Al5PAs2Sb2 (Imm2, orthorhombic) by DFT-PBEsol => longitudinal sound velocity v_l (polycrystalline) 5.487 km/s, transverse wave speed c_T in a polycrystalline solid 3.075 km/s, elastic Debye temperature θ_D 350.1 K
Al6P5As (P-4m2) by PET-OMAD-S (machine-learned potential) (remark: without LO-TO splitting) => top zone-centre optical mode 472 cm-1
CuNiRhZr (Pmmm, orthorhombic), uniaxial strain ε = +1.5% along [001] by PET-OMAD-S (machine-learned potential) (remark: without LO-TO splitting) => top zone-centre optical mode 230 cm-1
Co2Mn (Fd-3m, cubic) by r2SCAN+rVV10 => formation energy per atom -0.1 eV per atom
TiTaWRu (P4mm) by DFT-PBEsol => C13 159.5 GPa, C33 402.2 GPa, C44 94.00 GPa, Drude plasma energy ħω_p averaged over directions 5.685 eV, bare in-plane plasma frequency ω_p,ab 5.968 eV, intraband plasma energy for polarisation parallel to the c axis 5.073 eV
Be5Cd2Te7 (R3m, rhombohedral) by DFT-PBEsol => calculated direct gap E_g,dir 1.671 eV
GeTiO4 (Pmmm, orthorhombic) by DFT-HSE06 => calculated band gap 3.1 eV
Ga2Cs2As2O (C2/m, monoclinic), +4.5% shear, axes [100] and [010] by DFT-HSE06 => calculated band gap 1.6 eV
InO (I4/mmm, tetragonal) by MACE-MPA-0+D3(BJ) (machine-learned potential) => V/N 19 Å³ per atom
ScVO4 (P2/c) by DFT-PBEsol => B_0 161 GPa [lab value: ScVO4 (zircon, I41/amd): bulk modulus 178 GPa (300 K, high-pressure powder XRD)]
LiNa2AsSe4 (I-4, tetragonal) by DFT-r2SCAN => V/N 26 Å³ per atom
SnCaSe2 (R-3m, rhombohedral) by DFT-PBEsol => conduction-band effective mass 0.19 m_e
ZnSrCs2Br6 (Fm-3m, cubic) by DFT-r2SCAN (remark: doubtful) => hole effective mass m_h* harmonically averaged over directions 1.375 m_e
AgAlSiO4 (I-4) by DFT-r2SCAN (remark: doubtful) => hole effective mass m_h* harmonically averaged over directions 4.763 m_e
Cd2AgSc (Fm-3m, cubic) by DFT-r2SCAN => frequency of the lowest Γ-point optical mode (negative values denote imaginary frequencies) 105.8 cm-1
Cd4SSe2Te (Pmm2, orthorhombic) by DFT-r2SCAN => hole effective mass m_h* harmonically averaged over directions 0.257 m_e
Li2KRbSe2 (P4mm, tetragonal) by DFT-r2SCAN => formation energy per atom -1.4 eV per atom
Pd3Ti2Mg (P4/mmm, tetragonal) by DFT-PBEsol (remark: without LO-TO splitting) => top zone-centre optical mode 273 cm-1
V2Fe (P-3m1) by PBEsol+DMFT => largest local d moment surviving at long times in the paramagnet 0.214 μB, maximum equal-time d-shell moment 1.871 μB, quasi-particle mass in units of the bare band mass 1.295
half-Heusler RuZrTe, uniaxial ε_[111] = +2.4%, ε_⊥ = 0 by WC => energy relative to the unstrained structure 8.671 meV atom⁻¹, stress along the uniaxial loading direction (positive for tension) 5.289 GPa
CoN (F-43m, cubic), P = 3 GPa by MN12-L => density of states within about 0.2 eV of the Fermi energy 0.760 states/eV per atom, ⟨v_F⟩ 4.605 10⁵ m/s
GaZn2AuSr (I4mm, tetragonal) by DFT-PBEsol => C33 89.72 GPa, C44 26.50 GPa, Drude plasma energy ħω_p averaged over directions 5.582 eV, bare in-plane plasma frequency ω_p,ab 5.586 eV, intraband plasma energy for polarisation parallel to the c axis 5.573 eV, bulk resistivity × MFP, directional mean 12.11 10⁻¹⁶ Ω m²
ScGdO3 (Pnma, orthorhombic), uniaxial strain ε = +2% along [100] by DFT-PBEsol => longest Sc–neighbour distance in the first coordination sphere 2.121 angstrom, strain averaged over the two transverse directions -0.656 %
Y2ZnCu2Se5 (Cm, monoclinic) by r2SCAN+SOC (remark: doubtful: it includes the strain energy of another functional's geometry) => formation energy per atom -1.1 eV per atom
AlInSc2N4 (Cmmm, orthorhombic) by PET-OMAD-S+D3(BJ) (machine-learned potential) => V/N 11 Å³ per atom
AlAuHf (F-43m, cubic) by DFT-PBEsol => calculated band gap 0.6 eV
AlPdRh2 (I4/mmm, tetragonal) by DFT-r2SCAN => density of states within about 0.2 eV of the Fermi energy 1.189 states/eV per atom, ⟨v_F⟩ 2.404 10⁵ m/s, Drude plasma energy ħω_p averaged over directions 4.068 eV, bare in-plane plasma frequency ω_p,ab 4.169 eV, intraband plasma energy for polarisation parallel to the c axis 3.857 eV, bulk resistivity × MFP, directional mean 9.334 10⁻¹⁶ Ω m²
Sr2Pt2Sn (Immm) by WC => calculated band gap 0.0 eV
Al2CS (P-4m2) by mBEEF => formation energy per atom -0.7 eV per atom
GaAlCa2O5 (Cm, monoclinic) by DFT-PBEsol => transverse wave speed c_T in a polycrystalline solid 3.986 km/s, elastic Debye temperature θ_D 583.1 K
Lu3NbO7 (Cmcm) by DFT-HSE06 => V/N 13 Å³ per atom
ordered Ti2Ga0.5In0.5 (P-6m2, hexagonal) by DFT-PBEsol => frequency of the lowest Γ-point optical mode (negative values denote imaginary frequencies) 68.03 cm-1